We ran r2SCAN+SOC on a neutral V(Au) center (next to 8 Au and 4 Pd) in CuAu6Pd (P4/mmm) (32-atom cell, from the pure elements) (remark: doubtful: it includes the strain energy of another functional's geometry) and found that its defect formation energy is 0.98 eV.
When the (100) surface of CuBaSF (P4/nmm) (12.1 Å film) is calculated with HSE, the calculated band gap is 2.81 eV. When bulk CuBaSF (P4/nmm) is measured, the optical gap is 3.2 eV (at about 300 K).
When a neutral In-on-Mg antisite in MgInAl (I4mm) (27-atom cell) is calculated with MN15-L, the density of states within about 0.4 eV of the Fermi level is 0.440 states/eV per atom.
When the (110) surface of ZnRhScMg (F-43m) (4.5 Å film) is calculated with LDA, the calculated band gap is 0.00 eV.
When the (010) surface of Ru2PtCuAl2 (Cmmm) (12.6 Å film) is calculated with HSE, the calculated band gap is 0.00 eV.
We ran rSCAN on a neutral Al(i) center in AlCuGe (F-43m) (24-atom cell, from the pure elements) (remark: doubtful: it includes the strain energy of another functional's geometry) and found that its defect formation energy is 2.17 eV.
When a neutral S-on-Hg antisite (next to 2 Cl) in K2Hg2SO3Cl4 (P21/m) (24-atom cell, from the pure elements) is calculated with r2SCAN+D3(BJ) (remark: doubtful: it includes the strain energy of another functional's geometry), the defect formation energy is 2.92 eV.
We ran r²SCAN on the (010) surface of GaCuZr (Pnma) (8.3 Å film) and found that its mean distance to the nearest neighbour is 2.546 Å, its distance between the film's outermost nuclei is 6.500 Å and its shortest distance between two atoms is 2.392 Å.
We ran LDA+U on the (10-10) surface of Bi2SmLi3 (P-3m1) (4.1 Å film) and found that its calculated band gap is 0.00 eV.
When a neutral Al(Ru) center (next to 8 Al, 1 Ni and 5 Ru) in Al2NiRu2 (I4mm) (25-atom cell, from the pure elements) is calculated with GGA-PBEsol, the defect formation energy is 0.29 eV.
When AlAg8 (I4/mmm) is calculated with r²SCAN, the energy of formation is -0.02 eV per atom.
We ran MGGAC on the (100) surface of Zr3SiN (Cmcm) (5.1 Å film) and found that its density of states within about 0.2 eV of the Fermi level is 0.697 states/eV per atom.
When a Re(Mo) center in Mo2C (P-31m) (1 in 18) is calculated with HSE, the density of states within about 0.4 eV of the Fermi level is 0.508 states/eV per atom.
When the (110) surface of CuPdSc2 (P4/mmm) (9.2 Å film) is calculated with MS-B86bl (remark: doubtful), the density of states within about 0.2 eV of the Fermi level is 0.740 states/eV per atom.
When an ultrathin sheet of RhMnCl6 (C2) (2 layers) is calculated with GW (G₀W₀@r2SCAN), the calculated band gap is 2.13 eV.
We ran r²SCAN on a (001) slab of RhIr2 (about 11 Å thick, with Au for the outermost Rh) and found that its work function is 5.54 eV.